Simulation summary

Formula & Symmetry & System & Functional & Remark & Result & experiment \\
\hline
Ba2LaTi3O8 & P4/mmm & - & PW91 & - & DOS within ~0.4 eV of EF 0.337 states/eV per atom & - \\
Hf3PbCa2O9 & P4/mmm, #123 & - & MACE-MPA-0 (machine-learned potential) & - & volume 14.0 Å^3/atom & - \\
InAgAsCl & I2_12_12_1, #24 & biaxial ε∥ = -2%, (001) plane & PET-OMat-S (machine-learned potential) & - & elastic strain energy 2.643 meV per atom; average in-plane stress (σxx + σyy)/2 (tensile > 0) -0.645 GPa & - \\
InGaScAlO6 & Cm & at 2.5 GPa & PET-MAD-S 1.6 (machine-learned potential) & - & volume 11.6 Å^3/atom & - \\
C3GeSi6 & R3m & - & GGA-PBEsol & - & ΔEf 0.29 eV per atom & - \\
MgZn5S6 & Pmm2 & - & GGA-PBEsol & - & volume 19.8 Å^3/atom & - \\
GaSe & - & sheet, -2% biaxial strain in its plane & LDA & - & electron affinity (EA) 3.66 eV & - \\
SnZn2GeO6 & R3, #146 & - & HSE06@PBE & - & theoretical minimum vertical band gap 2.916 eV & - \\
ordered In0.5Al1.5O3 & R3, #146 & - & LDA & doubtful: it includes the strain energy of another functional's geometry & ΔEf -2.97 eV per atom & - \\
ZrCrCN & P4/mmm, #123 & - & PET-OMat-S (machine-learned potential) & not the ground state & C44 118.3 GPa; Poisson's ratio (Voigt–Reuss–Hill average) 0.241; longitudinal wave velocity of the polycrystalline aggregate 7.867 km/s; polycrystalline transverse sound velocity 4.596 km/s; Debye temperature from elastic constants 678.5 K & - \\
MoHfSe4 & P2/m, #10 & fixed HfVSe4 cell & GGA-PBE & - & spin polarization near the Fermi level -3.20 %; largest local spin magnetic moment μ_spin 0.397 μ_B & - \\
In4Ag6AuNi & Cm, #8 & biaxial ε∥ = -1%, (010) plane & LDA & - & theoretical E_gap 0.00 eV & - \\
ordered In0.5Ga0.5N & P-4m2, #115 & uniaxially strained by +2% along [110] & GGA-PBEsol & - & elastic strain energy 1.999 meV per atom; uniaxial normal stress (compression negative) 2.456 GPa & - \\
CoTmB4 & Pbam, #55 & - & GGA-PBE & - & ΔEf -0.62 eV per atom & - \\
AlIn3P3As & Amm2, #38 & - & r²SCAN & - & DOS within ~0.2 eV of EF 0.484 states/eV per atom & - \\
KGaF4 (potassium tetrafluorogallate) & I-4m2, #119 & - & revPBE & - & orientationally averaged effective hole mass (harmonic average) 4.678 mₑ & - \\
perovskite-type rubidium niobate & Amm2, #38 & - & GGA-PBEsol & - & volume 13.4 Å^3/atom & volume 13.63 Å³/atom (300 K, diffraction) \\
NbTiO4 & P-4m2, #115 & - & GGA-PBEsol & - & DOS within ~0.2 eV of EF 0.704 states/eV per atom; spin polarization near the Fermi level 84.00 %; largest local spin magnetic moment μ_spin 0.467 μ_B & - \\
A15 V3As & - & biaxial ε∥ = +1.5%, (110) plane & PET-OMat-S (machine-learned potential) & - & frequency of the lowest Γ-point optical mode (negative values denote imaginary frequencies) 141.2 cm⁻¹ & - \\
PbCl2-type calcium difluoride & - & uniaxially strained by -2% along [010] & PBEsol+D3(BJ) & - & average electron effective mass 0.55 mₑ & - \\
HfGeTa2O8 & Pmm2 & - & r²SCAN & doubtful: it includes the strain energy of another functional's geometry & ΔEf -2.68 eV per atom & - \\
Co3Pt2Ni3 & P-4m2 & +0.8% biaxial strain in the (001) plane & rSCAN & - & volume 12.1 Å^3/atom & - \\
rock-salt SrSe & Fm-3m & +3% biaxial strain in the (001) plane & GGA-PBEsol & - & static relative permittivity 13.1 & unstrained SrSe (Fm-3m): static permittivity 8.5 \\
CrSi2 (chromium disilicide) & Fm-3m, #225 & - & GGA-PBEsol & doubtful: it includes the strain energy of another functional's geometry & ΔEf 0.10 eV per atom & CrSi2 (hexagonal, P6222): formation enthalpy -100.5 kJ/mol (298 K) \\